## TiCuAl4 (space group Cmme)
PET-MAD-S 1.6 (machine-learned potential) results
Hill shear modulus: 23.45 GPa
polycrystalline Young's modulus (Hill): 65.00 GPa
Poisson's ratio (Hill): 0.386
polycrystalline longitudinal sound velocity: 5.760 km/s
polycrystalline shear wave velocity: 2.484 km/s
θ_D^el: 331.8 K

## MoCoSi (space group F-43m), -2% biaxial strain in the (001) plane
PBE results
net magnetization: 0.23 μB per atom

## NiBr2 (space group R-3m)
r2SCAN results
maximum spin magnetic moment on a single atom: 1.542 Bohr magnetons
experiment: ordered moment 2 μB (for Ni)

## Ti3Mo3Al2C4 (space group P3m1)
r2SCAN results
density of states N(E) averaged over approximately E_F ± 0.4 eV: 0.409 states/eV per atom

## LuSH (space group P4/nmm)
PBE results
bulk modulus K: 91 GPa

## MgCdZn6S8 (space group P-42m)
HSE06@PBE results
calculated band gap: 3.02 eV

## Ru6Ge2Si (space group P-6)
PET-OMat-S (machine-learned potential) results
min. optical phonon freq. at Γ (imag. as negative): 59.12 cm⁻¹

## SiP2O7 (space group P63/m), +3% biaxial strain in the (0001) plane, other dimensions held
HSE06@PBE results
calculated band gap: 7.72 eV